First-principles data

CoNiTe4 in P21/c / PBEsol / formation enthalpy -0.24 eV atom⁻¹
L12 Pt3Al, +1.6% (110) biaxial strain, out-of-plane dimension fixed / PBEsol (remark: without LO-TO splitting) / ω_max(Γ) 205 1/cm
CdZn7Se2Te6 in Pmm2 / HSE06 / calculated band gap 1.92 eV
K2TiNbO6 in Fm-3m / r2SCAN / average DOS within approximately ±0.2 eV of the Fermi level 0.467 states/eV per atom
Ta3Rh5 in Cmmm, +1.6% (001) biaxial strain, out-of-plane dimension fixed / r2SCAN / average DOS within approximately ±0.2 eV of the Fermi level 0.704 states/eV per atom / elastic strain energy 13.07 meV/atom / mean in-plane stress σ∥ (positive = tensile) 8.337 GPa
ordered ZnS0.5Te0.5 in P3m1, +2% uniaxial strain parallel to [11-20] / PBEsol / wavenumber of the lowest-lying optical phonon at the Brillouin zone centre (negative if imaginary) 34.09 1/cm
CaS2 in Immm, keeping the BaS2 lattice / TASK / calculated band gap 1.67 eV
W4MoAl in P4/mmm / PBEsol / ρ(300 K) 80.7 micro-ohm cm
ordered MgS0.2Se0.8 in I4/mmm, -0.75% isotropic strain within the (001) plane / BLYP / elastic strain energy 1.205 meV/atom / mean in-plane stress σ∥ (positive = tensile) -0.960 GPa
Pb2Sn2CdTe5 in P3m1 / BLYP / mean atomic volume 38.4 Å^3/atom
Hf2Sn in Cmmm, +1% isotropic strain within the (100) plane / PET-OMat-S (machine-learned potential) / elastic strain energy 1.131 meV/atom / mean in-plane stress σ∥ (positive = tensile) 0.923 GPa
CuHg2BSe2S2 in Pmn21 / PBEsol+D3(BJ) (remark: doubtful: it includes the strain energy of another functional's geometry) / formation enthalpy -0.22 eV atom⁻¹
CaInO6I in P312 / GAM / mean atomic volume 14.2 Å^3/atom
ScTiP2 in R-3m, at 5 GPa / r2SCAN / average DOS within approximately ±0.2 eV of the Fermi level 0.483 states/eV per atom / mean magnitude of the group velocity on the Fermi surface 4.648 10⁵ m/s
Zr8AgAuIn2 in C2/m / PET-MAD-S 1.6 (machine-learned potential) / mean atomic volume 21.6 Å^3/atom
rock-salt SrO in Fm-3m / r2SCAN / unit cell dimension a 5.160 Å / ρ 5.010 g/cm^3 / average nearest-neighbor distance ⟨dNN⟩ 2.580 Å / shortest bond length from O to its first coordination sphere 2.580 Å / longest center-to-vertex distance in the O coordination polyhedron 2.580 Å [lab value: a = 5.16 Å (powder, X-ray diffraction), density = 4.9 g/cm³]
HfZrSe2Te2 in P-6m2 / rVV10 / wavenumber of the lowest-lying optical phonon at the Brillouin zone centre (negative if imaginary) 16.94 1/cm
HfZr2Ru3 in P4/mmm, -4.5% uniaxial strain parallel to [001] / AM05 / average DOS within approximately ±0.2 eV of the Fermi level 0.328 states/eV per atom / elastic strain energy 36.74 meV/atom / σ (uniaxial, tension positive) -16.13 GPa
TaNbTiN3 in Amm2 / HSE06 (remark: doubtful: it includes the strain energy of another functional's geometry) / formation enthalpy -1.32 eV atom⁻¹
Cu2ZnSnSe4 in I-42m, -0.8% uniaxial strain along [110] / PET-OMAD-S (machine-learned potential) (remark: without LO-TO splitting) / ω_max(Γ) 223 1/cm [lab value: unstrained Cu2ZnSnSe4 (I-4): highest zone-centre phonon = 236 cm⁻¹ (powder, Raman)]
Zn5Se2Te3 in I-4m2 / PET-OMAD-S (machine-learned potential) / stiffness matrix element C44 34.15 GPa / Hill-averaged Poisson ratio 0.297 / speed of sound (longitudinal, polycrystalline) 3.961 km/s / transverse wave speed cT in a polycrystalline solid 2.130 km/s / elastic Debye temperature θD 240.0 K
MoFe5 in C2/m, keeping the MoCr5 lattice / vdW-DF-cx / magnetic moment 1.72 Bohr magnetons per atom
PbSi4C4Sn in P3m1 / HSE06 / wavenumber of the lowest-lying optical phonon at the Brillouin zone centre (negative if imaginary) 25.79 1/cm
I8BrCl3 in P1, -1.5% biaxial strain in the (100) plane / r²SCAN+D3(BJ) / wavenumber of the lowest-lying optical phonon at the Brillouin zone centre (negative if imaginary) 14.20 1/cm